Calculated properties

Formula, Space group, Case, Theory, Result, measured
GaAl3O6, Cm, -, PBE, lattice constant a 12.10 Å; lattice constant b 2.984 Å; lattice constant c 5.722 Å; density 4.083 g/cm³; mean distance to the nearest neighbour 1.812 Å; β of the conventional cell 103.7 °, -
CoAg2Cu, R3m, -, PBE, lattice constant a 2.756 Å; lattice constant c 27.00 Å; density 9.486 g/cm³; mean distance to the nearest neighbour 2.638 Å; shortest distance from Cu to its first shell of neighbours 2.520 Å; longest distance from Cu to its first shell of neighbours 2.767 Å, -
Sn2Si3C5, Cm, uniaxial [010] strain of -2.4%, PBE, lattice constant a 10.89 Å; lattice constant b 3.206 Å; lattice constant c 8.121 Å; density 5.100 g/cm³; mean distance to the nearest neighbour 1.947 Å; shortest distance from C to its first shell of neighbours 1.874 Å, -
Fe3PtNi8, Pmmm, (001) in-plane biaxial strain of -3%, PBEsol, lattice constant a 3.436 Å; lattice constant b 3.439 Å; lattice constant c 10.92 Å; density 10.71 g/cm³; mean distance to the nearest neighbour 2.431 Å; shortest distance from Pt to its first shell of neighbours 2.431 Å, -
HfZr3C4, C2/m, -, PBE, lattice constant a 11.01 Å; lattice constant b 3.320 Å; lattice constant c 5.749 Å; density 8.028 g/cm³; mean distance to the nearest neighbour 2.340 Å; β of the conventional cell 100.0 °, -
Sr2GdMn3O8, P4/mmm, -, PBE+U, lattice constant a 3.914 Å; lattice constant c 11.81 Å, -
TiSiC2, P3m1, (0001) in-plane biaxial strain of +1.2%, PBE, lattice constant a 3.235 Å; lattice constant c 21.24 Å; density 3.449 g/cm³; mean distance to the nearest neighbour 1.949 Å; shortest distance from Si to its first shell of neighbours 1.895 Å; longest distance from Si to its first shell of neighbours 1.963 Å, -
Cd2LaTaN4, I-4m2, pressurized to 6 GPa, PBEsol, lattice constant a 4.502 Å; lattice constant c 10.63 Å; density 9.263 g/cm³; mean distance to the nearest neighbour 2.188 Å; shortest distance from La to its first shell of neighbours 2.338 Å; longest distance from La to its first shell of neighbours 2.609 Å, -
KCdSb, P4/nmm, (001) in-plane biaxial strain of +1%, PBEsol, lattice constant a 4.836 Å; lattice constant c 8.095 Å; density 4.795 g/cm³; mean distance to the nearest neighbour 3.162 Å; shortest distance from Sb to its first shell of neighbours 2.957 Å; longest distance from Sb to its first shell of neighbours 2.957 Å, "unstrained KCdSb (tetragonal, P4/nmm): a = 4.778, c = 8.277 Å (powder XRD)"
Co, Fm-3m, -, PBEsol, lattice constant a 3.463 Å; density 9.426 g/cm³; mean distance to the nearest neighbour 2.449 Å, "a = 3.55 Å (fcc, 298 K), density 8.8 g/cm³ (fcc, 298 K)"
MgEuNdP3, Pnma, -, PBE+U, lattice constant a 7.520 Å; lattice constant b 4.305 Å; lattice constant c 17.49 Å, -
AgFe3F10, Cc, -, PBE+U, lattice constant a 7.145 Å; lattice constant b 12.38 Å; lattice constant c 9.963 Å; β of the conventional cell 90.10 °, -
BaZnO2 (barium zincate), P3_121, -, PBE, lattice constant a 5.970 Å; lattice constant c 6.826 Å; density 5.550 g/cm³; mean distance to the nearest neighbour 2.135 Å; shortest distance from Zn to its first shell of neighbours 1.950 Å; longest distance from Zn to its first shell of neighbours 2.064 Å, "a = 5.927 Å (hexagonal, distorted low-quartz type)"
Ti3TaAl8, Imm2, +1% biaxial strain in the (010) plane, PBEsol, lattice constant a 3.969 Å; lattice constant b 3.915 Å; lattice constant c 24.43 Å; density 4.727 g/cm³; mean distance to the nearest neighbour 2.723 Å; shortest distance from Ta to its first shell of neighbours 2.739 Å, -
LuY2O4Cl, P4/mmm, -, PBE, lattice constant a 3.870 Å; lattice constant c 8.920 Å; density 5.621 g/cm³; mean distance to the nearest neighbour 2.344 Å; shortest distance from O to its first shell of neighbours 2.149 Å; longest distance from O to its first shell of neighbours 2.354 Å, -
Sn6SiO8, P6_3mc, (0001) in-plane biaxial strain of -1.6%, PBEsol, lattice constant a 7.146 Å; lattice constant c 11.89 Å; density 5.486 g/cm³; mean distance to the nearest neighbour 1.939 Å; shortest distance from Sn to its first shell of neighbours 2.069 Å; longest distance from Sn to its first shell of neighbours 2.097 Å, "unstrained Sn6SiO8 (P63mc): a = 7.374, c = 11.96 Å (diffraction)"